DFT results

## Heusler Co2MnGa, (001) biaxial strain, ε = +1.2%
r²SCAN results
net spin moment: 1.07 μ_B/atom
lab value: unstrained Co2MnGa (L21 full Heusler (Cu2MnAl type), Fm-3m): saturation moment per atom 1.012 μB (magnetometry)

## Li7Mg5Ni4Ag2 in Cm
SOGGA11 results
DOS near EF (about ±0.4 eV): 0.442 states/eV per atom